When galena (lead sulfide) in Fm3̄m, cubic (biaxial ε∥ = -0.5%, (110) plane) is calculated with DFT-PBEsol, the V/N is 25.5 A^3/atom. Measurements on unstrained PbS (Fm-3m) find a volume of 25.98 Å³/atom (200 K, diffraction). When trigonal WHfSnS₆ in P3m1, trigonal is calculated with TPSS (remark: doubtful: it includes the strain energy of another functional's geometry), the formation energy from the elements is -0.76 eV atom⁻¹. We ran DFT-PBEsol on Sr2AuZn2Sb3 in P63/mmc (at 0.5 GPa) and found that its unit cell dimension a is 4.579 Å, its lattice constant c is 23.55 Å, its theoretical density is 6.743 g/cc and its ⟨dNN⟩ is 2.851 Å. When C18H12N4 in P-1 (at 1 GPa) is calculated with rVV10, the V/N is 9.8 A^3/atom. As measured, C18H12N4 (P-1) at ambient pressure has a volume of 11.19 Å³/atom (295 K, diffraction).